When GaAs is calculated with DFT (r2SCAN), the volume is 23 Å³ per atom. Experiment gives it a volume of 22.59 Å³/atom (diffraction).
We ran r²SCAN+rVV10 on Zr4Cd2N [Fd-3m] and found that its calculated band gap is 0.0 eV.
When GdTa3O9 [P21/m] is calculated with DFT (r2SCAN), the bulk modulus is 148 GPa.
We ran DFT (r2SCAN) on Na4Sn3S8 [C2/c] and found that its density is 3.19 g/cm³, its energy above competing phases is 28 meV/atom and its cohesive energy is 3.41 eV/atom. Measurements on Na4Sn3S8 (C2/c) find a density of 3.23 g/cm³ (monoclinic).